Simulation summary

Formula	Space group	measured	Functional	Average volume per atom [Å³/atom]
KNaAl2H8	R-3m	-	r²SCAN	13.6
SrZnGa	C2/m	-	r²SCAN	23.5
YAlGe	No. 187	YAlGe (Cmcm): volume 20.31 Å³/atom (diffraction)	r²SCAN	20.7
LiCeZr2N4	Cmcm	-	r²SCAN	12.2
Sc2HfNi4Si4	Immm	-	r²SCAN	13.9
CsK2OsO4	No. 119	-	r²SCAN	19.9
Sc3Te	No. 123	-	r²SCAN	23.4
Li(H2SO4)3(HSO4)	No. 1	-	r2SCAN+rVV10	10.0
KIn(TeO3)2	No. 62	volume 16.01 Å³/atom (298 K, diffraction)	r²SCAN	16.3
Y2VGa6	P-3m1	-	r²SCAN	18.6
Rh3Bi	No. 221	-	r²SCAN	16.0
Au6Al2Sn	No. 12	-	r²SCAN	18.9
HfRhIrSn	No. 119	-	r²SCAN	16.8
Sc3MgHf	No. 11	-	r²SCAN	23.7
Fe3Rh12Cu	No. 123	-	r²SCAN	13.4
Mg2I3Br	C2/m	-	r2SCAN+rVV10	32.9
Ni4CBi2	I4/mmm	-	r²SCAN	14.9
ScHf5Ru4	No. 123	-	r²SCAN	18.1
MgRhIn5	No. 123	-	r²SCAN	22.5
MgNiRuGe	F-43m	-	r²SCAN	13.1
SrPt3Ga2	No. 191	-	r²SCAN	18.4
Ba2ZrTcO6	No. 225	-	r²SCAN	14.0
Ca3PtIn5	No. 189	-	r²SCAN	25.1
Sr2AgAu3Zn4	No. 115	-	r²SCAN	21.3
Ti3MoAl2	No. 164	-	r²SCAN	15.9
Mn2Pt5Zn	No. 55	-	r²SCAN	14.7
Ta2MoGa	P4/mmm	-	r²SCAN	16.5
SrLaNiTaO6	No. 216	-	r2SCAN+U	12.6
Ba2CrPaS6	P21/c	-	r²SCAN	24.6
Mg2NiCl6	No. 12	-	r2SCAN+U+rVV10	21.4
zinc nitrate	No. 205	-	r²SCAN	11.6
Ni3IrTe8	No. 12	-	r2SCAN+rVV10	23.2